DFT results

Q: What does PBEsol give for Sr2HfCrO6 (space group P4/mmm, #123)?
A: The V/N is 12.4 Å^3/atom.

Experiment gives NiCO3 (R-3c) an ordered moment of 1.9 μB (for Ni, at 4.5 K, by neutron diffraction, on a powder).
Q: What does LDA+U give for calcite-type nickel carbonate?
A: The directionally averaged hole effective mass (harmonic mean) is 2.551 mₑ and the highest spin magnetic moment among all atomic sites is 1.698 Bohr magnetons.

Experiment gives TiO2 (C2/m) a = 12.179, b = 3.741, c = 6.525 Å (powder, diffraction, on the paper's own axes) and a density of 3.73 g/cm³ (TiO2(B), monoclinic).
Task: estimate the PBEsol result for titanium dioxide(B) (space group C2/m, #12).
Answer: a 12.15 Å, unit-cell parameter b 3.727 Å, lattice constant c 6.528 Å, density ρ 3.751 g/cm³, average nearest-neighbor distance 1.848 Å and β (conventional cell) 107.0 deg

Measurements on unstrained Fe2AlO4 (Fd-3m) find a = 8.31 Å (powder XRD).
Q: What does PBEsol give for spinel-type Fe2AlO4 (-0.75% biaxial strain in the (111) plane)?
A: The a is 8.238 Å, the density ρ is 4.816 g/cm³, the average nearest-neighbor distance is 1.863 Å, the shortest O–neighbor distance in the first coordination shell is 1.785 Å, the maximum first-shell O–neighbour separation r_max is 1.788 Å and the relative change in the (111) interplanar spacing is 0.759 %.